DFT results

When BeRhLiGe (space group F-43m) is calculated with r2SCAN meta-GGA, the average volume per atom is 12 Å³/atom.
When MgNaAs (space group Pnma) is calculated with HSE06 hybrid DFT, the average volume per atom is 22 Å³/atom. When MgNaAs (P4/nmm) is measured, the volume is 23.26 Å³/atom (diffraction).
We ran r2SCAN meta-GGA on Sn3Ni4Zr4Sb (space group P-43m) and found that its average volume per atom is 19 Å³/atom.
When Th2AgSi3 (space group P-6m2) is calculated with r2SCAN meta-GGA, the average volume per atom is 21 Å³/atom.
We ran r2SCAN meta-GGA on TiScN2 (space group P4/nmm) and found that its average volume per atom is 10 Å³/atom.
When Bi3Sr (space group Pm-3m) is calculated with r2SCAN meta-GGA, the average volume per atom is 32 Å³/atom.
We ran r2SCAN meta-GGA on LuZr2C2N (space group I4/mmm) and found that its average volume per atom is 13 Å³/atom.
When tetradymite Bi2Te2S is calculated with r²SCAN+D4, the average volume per atom is 32 Å³/atom. Measurements on it find a volume of 32.48 Å³/atom (diffraction).
We ran r²SCAN+rVV10 on Be3Mg4Si3O13 (space group P-43n) and found that its average volume per atom is 11 Å³/atom.
When ZrBrCl (space group Pm) is calculated with r²SCAN+rVV10, the average volume per atom is 23 Å³/atom.
When RuZrAs (space group P-62m) is calculated with r²SCAN+rVV10, the average volume per atom is 16 Å³/atom.
We ran r²SCAN+rVV10 on TlBSe3 (space group Cc) and found that its average volume per atom is 24 Å³/atom. As measured, it has a volume of 24.00 Å³/atom (diffraction).